DFT results

Calculations on CH2ClF (P21) with DD-PBE0 yield a calculated direct gap Eg,dir of 10.93 eV.
Calculations on B3 N1 P2 (Imm2) ([010] axis strained uniaxially by -3%) with PBEsol yield a calculated direct gap Eg,dir of 0.967 eV.
Calculations on In1 Na1 Se2 (R3m) with HSE06 yield a calculated direct gap Eg,dir of 1.924 eV.
Calculations on Cs2TiF4Cl2 (C2/m) (+1.6% biaxial strain in the (001) plane) with PBEsol+SOC yield a calculated direct gap Eg,dir of 3.460 eV.
Calculations on GaAlN2 (P4/nmm) (+1.6% biaxial strain in the (001) plane) with revTPSS yield a calculated direct gap Eg,dir of 2.031 eV.
With LDA, we obtain for zinc oxide (ZnO) (I4/m) a calculated direct gap Eg,dir of 1.087 eV. Measurements on ZnO (P63mc) find a band gap of 3.37 eV (powder, 10 K, photoluminescence).
With SCAN+rVV10, we obtain for Br4 Nb1 O1 Tl1 (C2) (at p = 3 GPa) a calculated direct gap Eg,dir of 1.442 eV.
With r2SCAN, we obtain for Ge4 Pd1 Pt3 Ti4 (P-43m) a calculated direct gap Eg,dir of 1.055 eV.
Calculations on Hg3 Se1 Te2 (I-4m2) with HISS+SOC (remark: doubtful: the gap is so narrow that the bands may be crossed or inverted) yield a calculated direct gap Eg,dir of 0.075 eV.
Calculations on Pb1 Ra1 Se2 (R-3m) with HISS yield a calculated direct gap Eg,dir of 2.430 eV.
With TASK, we obtain for Mo1 O4 W1 (R3m) a calculated direct gap Eg,dir of 1.515 eV.
Calculations on Mo2S3Te (Pm) with HSE06+D3(BJ) yield a calculated direct gap Eg,dir of 1.843 eV, a Voigt–Reuss–Hill shear modulus of 49.13 GPa, a Young's modulus (Voigt–Reuss–Hill average) of 119.2 GPa and a Poisson's ratio (Hill) of 0.213.
Calculations on mercurous fluoride (HgF) (I4/mmm) with HSE06 yield a calculated direct gap Eg,dir of 3.629 eV.
With MS2, we obtain for Cl6 K2 Si1 (Fm-3m) (at the lattice parameters of Rb2SiCl6) a calculated direct gap Eg,dir of 3.840 eV.
With HSE06, we obtain for Ra2AsI (R-3m) (-3% uniaxial strain along [11-20]) a calculated direct gap Eg,dir of 1.829 eV.
With HSE06, we obtain for Cd2HgZnS4 (R3m) a calculated direct gap Eg,dir of 1.573 eV.
Calculations on KAlTe2 (C2) (on the lattice of KAlSe2) with DSH yield a calculated direct gap Eg,dir of 3.026 eV.
Calculations on 2H-AuAlO2 with HSE12s yield a calculated direct gap Eg,dir of 2.896 eV.
With LDA, we obtain for NaAlSe2 (C2) (+2.4% uniaxial strain along [010], other dimensions held) a calculated direct gap Eg,dir of 2.548 eV.
With optB86b-vdW+U, we obtain for Ba1 O8 Pd1 V2 (P-3) (+2% biaxial strain in (11-20), no Poisson relaxation) a calculated direct gap Eg,dir of 1.903 eV.
Calculations on Li2 Pb1 Se2 (P-3m1) with HSE06 yield a calculated direct gap Eg,dir of 2.180 eV.
Calculations on Ba1 H4 Pt1 (Immm) with HSE06 yield a calculated direct gap Eg,dir of 3.277 eV.
With HSE06, we obtain for Al3 As6 Ga2 In1 (P3m1) (remark: doubtful: the cell isn't fully relaxed) a calculated direct gap Eg,dir of 1.422 eV.
With mBJ, we obtain for Ag1 N2 P1 (I-42d) (at p = 4 GPa) a calculated direct gap Eg,dir of 3.667 eV.